Calculated properties

Within DFT (PBEsol), CsPSSe2 (Immm) (-0.8% uniaxial strain along [100]) (remark: without LO-TO splitting) is found to have a highest optical phonon frequency at Γ of 509 cm⁻¹.

Within HSE06+D3, cinnabar-type mercury oxide (+2.4% uniaxial strain along [0001], other dimensions held) (remark: without LO-TO splitting) is found to have a highest optical phonon frequency at Γ of 638 cm⁻¹.

Within HSE06 hybrid DFT, Pb6SSe5 (C2/m) (remark: without LO-TO splitting) is found to have a highest optical phonon frequency at Γ of 166 cm⁻¹.

CuKCs2F6 (Fm-3m) (-0.8% biaxial strain in the (111) plane) was studied in r2SCAN meta-GGA (remark: without LO-TO splitting), where its highest optical phonon frequency at Γ equals 494 cm⁻¹.

Ga2NSb (Pmc21) was studied in MACE-MPA-0 (machine-learned potential) (remark: doubtful: it relaxed to a cell whose proportions differ from the given one's by over 8%; without LO-TO splitting), where its highest optical phonon frequency at Γ equals 368 cm⁻¹.

Within rVV10, PdSe2Br2Cl4 (P-1) (at 4 GPa) (remark: without LO-TO splitting) is found to have a highest optical phonon frequency at Γ of 361 cm⁻¹.

TiHf3CN3 (I4mm) was studied in DFT (PBEsol) (remark: without LO-TO splitting), where its highest optical phonon frequency at Γ equals 643 cm⁻¹.

Within DFT (PBEsol), YAlO3 (Pnma) (-2.4% biaxial strain in the (001) plane, other dimensions held) (remark: without LO-TO splitting) is found to have a highest optical phonon frequency at Γ of 777 cm⁻¹.

Ta3Rh (Fm-3m) was studied in vdW-DF-cx (remark: without LO-TO splitting), where its highest optical phonon frequency at Γ equals 190 cm⁻¹.

Within MACE-MPA-0 (machine-learned potential), GaBa5 (P4/mmm) (remark: without LO-TO splitting) is found to have a highest optical phonon frequency at Γ of 102 cm⁻¹.

Within DFT (PBEsol), InScSb2Te6 (Imm2) (remark: without LO-TO splitting) is found to have a highest optical phonon frequency at Γ of 212 cm⁻¹.

Within r2SCAN meta-GGA, strontium carbonate (R3m) (-1.5% uniaxial strain along [0001]) (remark: without LO-TO splitting) is found to have a highest optical phonon frequency at Γ of 1436 cm⁻¹. In experiments on unstrained SrCO3 (Pnma), the highest zone-centre phonon is 1546 cm⁻¹ (298 K, Raman spectroscopy).

hcp Au (P63/mmc) was studied in PET-OMAD-S (machine-learned potential) (remark: without LO-TO splitting), where its highest optical phonon frequency at Γ equals 143 cm⁻¹.

Within r2SCAN meta-GGA, B11 AgTi (P4/nmm) (+2.4% shear strain between [100] and [001]) (remark: without LO-TO splitting) is found to have a highest optical phonon frequency at Γ of 302 cm⁻¹.

strontium scandate (Ama2) (+1% biaxial strain in the (010) plane, other dimensions held) was studied in r2SCAN meta-GGA (remark: without LO-TO splitting), where its highest optical phonon frequency at Γ equals 731 cm⁻¹.

CaMgAsCl (R-3m) (at 1.5 GPa) was studied in DFT-LDA (remark: doubtful: it relaxed to a cell whose proportions differ from the given one's by over 8%; without LO-TO splitting), where its highest optical phonon frequency at Γ equals 304 cm⁻¹.

B19 TiPd (Pmma) (+2.4% biaxial strain in the (100) plane, other dimensions held) was studied in DFT-LDA (remark: without LO-TO splitting), where its highest optical phonon frequency at Γ equals 231 cm⁻¹.

GaInZn (P4/nmm) was studied in PET-OMAD-S (machine-learned potential) (remark: without LO-TO splitting), where its highest optical phonon frequency at Γ equals 161 cm⁻¹.

Within HSE06+D3(BJ), PtTe (R-3m) (+0.8% biaxial strain in the (0001) plane) (remark: without LO-TO splitting) is found to have a highest optical phonon frequency at Γ of 195 cm⁻¹. Experiment gives PtTe (R-3m) a highest zone-centre phonon of 185.1 cm⁻¹ (film, Raman).

Ir6TiHfSc4 (C2/m) (+1% biaxial strain in the (100) plane) was studied in DFT (PBEsol) (remark: without LO-TO splitting), where its highest optical phonon frequency at Γ equals 292 cm⁻¹.

K3ClBr2 (P-3m1) was studied in DFT (PBEsol) (remark: without LO-TO splitting), where its highest optical phonon frequency at Γ equals 165 cm⁻¹.

ZnAgAu2Y2Mg2 (P-4m2) was studied in PET-MAD-S 1.6 (machine-learned potential) (remark: without LO-TO splitting), where its highest optical phonon frequency at Γ equals 206 cm⁻¹.

NbSn3S7Se (P3m1) was studied in r2SCAN+rVV10 (remark: without LO-TO splitting), where its highest optical phonon frequency at Γ equals 370 cm⁻¹.

ScZnSe2 (R-3m) was studied in HSE06 hybrid DFT (remark: without LO-TO splitting), where its highest optical phonon frequency at Γ equals 285 cm⁻¹.

Within PET-OMAD-S (machine-learned potential), IrRuLaP2 (I-4m2) (remark: without LO-TO splitting) is found to have a highest optical phonon frequency at Γ of 376 cm⁻¹.

Within DFT (PBEsol), C49 hafnium digermanide (-4.5% biaxial strain in the (010) plane) (remark: without LO-TO splitting) is found to have a highest optical phonon frequency at Γ of 282 cm⁻¹.

Within DFT (PBEsol), Ga5SbAs4 (I-4) (remark: without LO-TO splitting) is found to have a highest optical phonon frequency at Γ of 258 cm⁻¹.

Within HSE06 hybrid DFT, MnGe (P6/mmm) (remark: doubtful; without LO-TO splitting) is found to have a highest optical phonon frequency at Γ of 303 cm⁻¹.

Within r2SCAN meta-GGA, theta-aluminium oxide (+1% biaxial strain in the (001) plane) (remark: without LO-TO splitting) is found to have a highest optical phonon frequency at Γ of 838 cm⁻¹. Measurements on unstrained Al2O3 (corundum, R-3c) find a highest zone-centre phonon of 751 cm⁻¹ (ceramic, Raman backscattering).

KHCl2 (R-3m) was studied in DFT (PBEsol) (remark: without LO-TO splitting), where its highest optical phonon frequency at Γ equals 991 cm⁻¹.

Ta3ZnB8 (P6/mmm) was studied in SevenNet-0 (machine-learned potential) (remark: without LO-TO splitting), where its highest optical phonon frequency at Γ equals 733 cm⁻¹.

Within HSE12s, scheelite lutetium vanadate (at 10 GPa) (remark: without LO-TO splitting) is found to have a highest optical phonon frequency at Γ of 931 cm⁻¹. As measured, LuVO4 (I41/a) at ambient pressure has a highest zone-centre phonon of 830 cm⁻¹ (Raman).